DFT results

According to PET-OMat-S+D3(BJ) (machine-learned potential), Ag1 Au1 Ca2 Te6 Y2 (Amm2) ((001) in-plane biaxial strain of +2%, no out-of-plane cell relaxation) has an energy relative to the unstrained cell of 6.574 meV/atom and a mean in-plane stress, positive in tension of 1.792 GPa.

According to N12-SX, Al1 As3 B3 P1 (Pm) has a calculated band gap of 0.54 eV.

At the PET-OMat-S (machine-learned potential) level, Nb1 P2 (C2/m) (+2.4% strain applied along the [010] axis) (remark: without LO-TO splitting) shows a top optical phonon of 395 cm-1.

According to vdW-DF-C09, Co3 Mo1 (P6_3/mmc) (at the lattice parameters of MoRh3) has a density of states within about 0.2 eV of the Fermi level of 1.053 states/eV per atom, a spin polarisation near the Fermi level of -8.29 % and a largest spin moment on one atom of 0.549 μB.

At the SCAN0 level, Al2 As2 In1 N1 (P3m1) ((0001) plane strained biaxially by +3%) shows a volume of 20.5 Å³/atom.

According to r2SCAN, Al1 As7 In6 (I-4m2) has an energy of formation of -0.42 eV/atom.

According to r2SCAN+D3(BJ), Pt3 S1 Se4 Te1 (P3m1) ((0001) plane strained biaxially by -1%) has a lattice constant a of 3.716 Å, a lattice constant c of 15.96 Å, a density of 9.227 g/cm³, a mean distance to the nearest neighbour of 2.510 Å, a shortest distance from S to its first shell of neighbours of 2.461 Å and a longest distance from S to its first shell of neighbours of 2.461 Å.

At the vdW-DF-cx level, F6 Rb2 Zn1 (Fm-3m) (remark: without LO-TO splitting) shows a top optical phonon of 441 cm-1.

According to PET-OMat-S (machine-learned potential), As3 Ga1 In4 Sb2 (R3m) has a shear modulus (Hill average) of 22.92 GPa, a Young's modulus (Hill average) of 58.57 GPa, an elastic constant C11 of 78.58 GPa, an elastic constant C12 of 29.03 GPa, an elastic constant C13 of 23.21 GPa and an elastic constant C33 of 87.04 GPa.

At the HSE06 level, S1 Se1 Te4 Zr3 (P3m1) ((0001) plane strained biaxially by -1%) shows a calculated band gap of 0.00 eV.

According to SevenNet-l3i5+D3(BJ) (machine-learned potential), Tl2Ga2Se3Te (R3m) has an elastic constant C44 of 4.15 GPa and a Poisson's ratio (Hill average) of 0.344.

According to DD-RSH-CAM+SOC, Ba2Cu2Cd2S5 (C2/m) (+1% uniaxial strain along [001]) has a calculated band gap of 2.73 eV. Experiment gives unstrained Ba2Cu2Cd2S5 (C2/m) a band gap of 2.21 eV (UV-vis diffuse reflectance).